orthorhombic niobium chromium nitride (Nb₃CrN₄) (No. 44), at 3 GPa | r2SCAN | volume per atom: 10.1 Å3/atom
rhombohedral Li₂TaAsO₆ (No. 146), (0001) plane strained biaxially by +2.4% | PET-OMat-S (machine-learned potential) | volume per atom: 10.2 Å3/atom
vacancy-ordered double perovskite Cs2SnCl6 (Fm-3m) | LDA | volume per atom: 28.0 Å3/atom [expt.: volume = 30.97 Å³/atom (diffraction)]
cubic rubidium thallium bismuth chloride (Rb₂TlBiCl₆) (No. 225) | PBEsol | volume per atom: 35.8 Å3/atom
trigonal lanthanum yttrium oxide (LaYO₃) (No. 156) | PBE | volume per atom: 15.2 Å3/atom
rutile GeO2 (P42/mnm) | AM05 | volume per atom: 9.7 Å3/atom [expt.: volume = 9.22 Å³/atom (diffraction)]
body-centered cubic W | LAK | volume per atom: 16.2 Å3/atom [expt.: volume = 15.85 Å³/atom (298 K, diffraction)]
anatase HfO₂ | PBEsol (remark: doubtful) | volume per atom: 13.8 Å3/atom [expt.: HfO2 (P21/c): volume = 11.53 Å³/atom (diffraction)]
tetragonal ordered HgS₀.₈Se₀.₂ (No. 119) | PET-OMAD-S (machine-learned potential) | volume per atom: 26.0 Å3/atom
monoclinic indium aluminum arsenide (In₅AlAs₆) (No. 8) | MACE-MPA-0 (machine-learned potential) | volume per atom: 28.5 Å3/atom
orthorhombic ordered Nb₀.₂₅Ta₀.₇₅Si (No. 47), at 5 GPa | r2SCAN | volume per atom: 15.3 Å3/atom
orthorhombic SnPbZrNbO₆ (No. 44), uniaxial strain ε = +3% along [100] | SevenNet-l3i5 (machine-learned potential) | volume per atom: 14.7 Å3/atom
Cu2Sb (P4/nmm), -1.5% biaxial strain in the (001) plane | r2SCAN | volume per atom: 15.9 Å3/atom [expt.: unstrained Cu2Sb (P4/nmm): volume = 16.28 Å³/atom (diffraction)]
cubic tantalum telluride (TaTe₂) (No. 205) | AM05 | volume per atom: 25.9 Å3/atom [expt.: TaTe2 (C2/m): volume = 26.32 Å³/atom (diffraction)]
orthorhombic iron nickel oxide (Fe₂Ni₂O) (No. 65), uniaxial strain ε = -1.5% along [001] | PBEsol | volume per atom: 10.5 Å3/atom
trigonal magnesium cadmium zinc oxide (MgCd₂ZnO₄) (No. 156) | revPBE | volume per atom: 15.1 Å3/atom
trigonal Ni-Ag-Cu compound Ni₂Ag₃Cu₁₁ (No. 156) | PET-OMat-S (machine-learned potential) | volume per atom: 12.9 Å3/atom
hexagonal lanthanum boride (LaB₂) (No. 191) | PBE | volume per atom: 13.9 Å3/atom
orthorhombic titanium niobium tantalum silicide (TiNbTa₂Si₈) (No. 21) | PET-OMat-S (machine-learned potential) | volume per atom: 14.6 Å3/atom
columbite-type SnO₂ | PBE | volume per atom: 12.4 Å3/atom [expt.: SnO2 (P42/mnm): volume = 11.92 Å³/atom (diffraction)]
tetragonal PbGeSi₁₄ (No. 111), uniaxial strain ε = +1.6% along [001] | PBE | volume per atom: 21.9 Å3/atom
hexagonal zinc gallium antimonide (Zn₆GaSb) (No. 187) | PET-OMAD-S (machine-learned potential) | volume per atom: 17.1 Å3/atom
tetragonal Co-Pt-Ni compound Co₂PtNi₉ (No. 123) | EAM (force field) | volume per atom: 11.1 Å3/atom
orthorhombic NbCrCSi (No. 25) | r2SCAN | volume per atom: 12.4 Å3/atom